* Nb3Rh in Pm-3n: DFT-LDA volume 16.3 Å^3/atom; vs measured: volume 16.73 Å³/atom (diffraction)
* ZrZn2Ge (zirconium zinc germanide) in I4/mmm: MS-PBEl volume 17.2 Å^3/atom
* ZrGe (zirconium monogermanide) in Cmcm, -3% (001) biaxial strain: hybrid DFT (HSE06) volume 18.0 Å^3/atom
* Li-Hf-Ir-Pb compound LiHfIrPb in F-43m: DFT-LDA volume 16.5 Å^3/atom
* Cu-Ti compound Cu2Ti in Cmcm: r2SCAN+SOC volume 13.1 Å^3/atom
* KLiMgTe2 (potassium lithium magnesium telluride) in I-4m2: N12-SX volume 30.5 Å^3/atom
* Sr-Ca-Ag-Bi compound SrCaAgBi in F-43m: PET-OMAD-S (machine-learned potential) volume 29.0 Å^3/atom
* Nb4Rh4Sn3Sb in P-43m, -0.5% biaxial strain in the (111) plane: r2SCAN+SOC volume 19.5 Å^3/atom